Simulation summary

PBEsol gives rhombohedral CoNiO3 (space group R-3) (-4.5% (0001) biaxial strain, out-of-plane dimension fixed) an electronic density of states near the Fermi level (within about 0.2 eV) of 0.423 states/eV per atom, a near-EF spin polarization of 73.14 %, a highest spin magnetic moment among all atomic sites of 0.680 μ_B and an average of the two in-plane principal stresses (tension taken as positive) of -33.87 GPa. PBEsol predicts that tetragonal ordered Ga0.25Al0.75S (space group I-42m) has an electronic density of states near the Fermi level (within about 0.2 eV) of 0.072 states/eV per atom. LDA gives trigonal PtSiCSn (space group P3m1) (biaxially strained by +1.5% in the (0001) plane) an electronic density of states near the Fermi level (within about 0.2 eV) of 0.353 states/eV per atom. PBE predicts that ZrN (space group P63/mmc) (+0.75% shear strain between [11-20] and [0001]) has an electronic density of states near the Fermi level (within about 0.2 eV) of 0.274 states/eV per atom, an E_strain of 0.242 meV/atom and a shear component of the stress tensor of 0.819 GPa. PBE predicts that orthorhombic Zr2HfN3 (space group Immm) (fixed Zr2TiN3 cell) has an electronic density of states near the Fermi level (within about 0.2 eV) of 0.295 states/eV per atom. r2SCAN predicts that orthorhombic Ba3Al2Sn2 (space group Immm) has an electronic density of states near the Fermi level (within about 0.2 eV) of 0.327 states/eV per atom. PBE predicts that ZrWN2 (space group Pmm2) (on the lattice of VWN2) has an electronic density of states near the Fermi level (within about 0.2 eV) of 0.081 states/eV per atom. vdW-DF2 predicts that trigonal Ag2CuGe (space group P3m1) (external pressure of 5 GPa) (remark: doubtful: the k-mesh, or the interpolation on it, may be too coarse) has an electronic density of states near the Fermi level (within about 0.2 eV) of 0.326 states/eV per atom and a Fermi velocity averaged over the Fermi surface of 9.490 10⁵ m/s. LDA gives cubic Ti3LaB (space group Pm-3m) (remark: doubtful) an electronic density of states near the Fermi level (within about 0.2 eV) of 1.426 states/eV per atom. PBEsol gives tetragonal Fe3Co3Ga2C (space group P4mm) (external pressure of 6 GPa) an electronic density of states near the Fermi level (within about 0.2 eV) of 0.736 states/eV per atom, a near-EF spin polarization of -65.16 % and a highest spin magnetic moment among all atomic sites of 2.346 μ_B. PBEsol predicts that rhombohedral Li2Sb2O3Te3 (space group R3) (uniaxially strained by -3% along [0001], zero transverse strain) has an electronic density of states near the Fermi level (within about 0.2 eV) of 0.093 states/eV per atom, an E_strain of 5.107 meV/atom and a uniaxial stress (tension positive) of -2.527 GPa. rSCAN gives monoclinic Ti2PdNiSi4 (space group Pm) (under +4.5% shear between [010] and [001]) (remark: doubtful) an electronic density of states near the Fermi level (within about 0.2 eV) of 0.282 states/eV per atom. LAK predicts that B2 TiRu (space group Pm-3m) has an electronic density of states near the Fermi level (within about 0.2 eV) of 0.216 states/eV per atom and a Fermi velocity averaged over the Fermi surface of 6.634 10⁵ m/s. PBEsol gives CoTiNi2Ge4 (space group Pm) (+1% biaxial strain in the (100) plane) an electronic density of states near the Fermi level (within about 0.2 eV) of 0.564 states/eV per atom, an E_strain of 0.708 meV/atom and an average of the two in-plane principal stresses (tension taken as positive) of 0.916 GPa. LDA gives monoclinic MnGaSe2Cl (space group P2/m) (remark: not the ground state) an electronic density of states near the Fermi level (within about 0.2 eV) of 0.294 states/eV per atom, a near-EF spin polarization of 17.64 % and a highest spin magnetic moment among all atomic sites of 4.271 μ_B. PBE+D3(BJ) gives cubic LaB6 (space group Pm-3m) an electronic density of states near the Fermi level (within about 0.2 eV) of 0.135 states/eV per atom. r2SCAN gives tetragonal MgPbF6 (space group P4/mmm) an electronic density of states near the Fermi level (within about 0.2 eV) of 0.306 states/eV per atom. r2SCAN predicts that a freestanding sheet of MoReS4 (both in-plane lattice constants changed by +1.6%) has an electronic density of states near the Fermi level (within about 0.2 eV) of 0.459 states/eV per atom, an E_strain of 2.209 meV/atom and a mean normal membrane stress (tension positive) of 1.077 N/m. r2SCAN predicts that monoclinic In4PO4I (space group C2/m) (uniaxially strained by +3% along [100], zero transverse strain) (remark: doubtful: the average over energy may be far from the value at the Fermi level itself, and can even change the other way) has an electronic density of states near the Fermi level (within about 0.2 eV) of 0.309 states/eV per atom. PBE predicts that CuZnAs (space group F-43m) (+2% biaxial strain in the (001) plane) has an electronic density of states near the Fermi level (within about 0.2 eV) of 0.120 states/eV per atom, an E_strain of 2.704 meV/atom and an average of the two in-plane principal stresses (tension taken as positive) of 1.093 GPa. RPBE predicts that hexagonal Nb3VN4 (space group P-6m2) has an electronic density of states near the Fermi level (within about 0.2 eV) of 0.143 states/eV per atom. LDA predicts that B2 TiAu (space group Pm-3m) has an electronic density of states near the Fermi level (within about 0.2 eV) of 1.691 states/eV per atom, a Fermi velocity averaged over the Fermi surface of 2.767 10⁵ m/s and a highest spin magnetic moment among all atomic sites of 0.000 μ_B. In the lab, TiAu (orthorhombic Pmma) shows an ordered moment of 0.15 μB (for Ti, neutron diffraction). PBE predicts that TiSi (space group Cmmm) (at 2.5 GPa) has an electronic density of states near the Fermi level (within about 0.2 eV) of 0.551 states/eV per atom. LDA (VWN) gives hexagonal CrVS4 (space group P-6m2) (biaxially strained by -0.75% in the (0001) plane) an electronic density of states near the Fermi level (within about 0.2 eV) of 0.492 states/eV per atom and a highest spin magnetic moment among all atomic sites of 0.000 μ_B.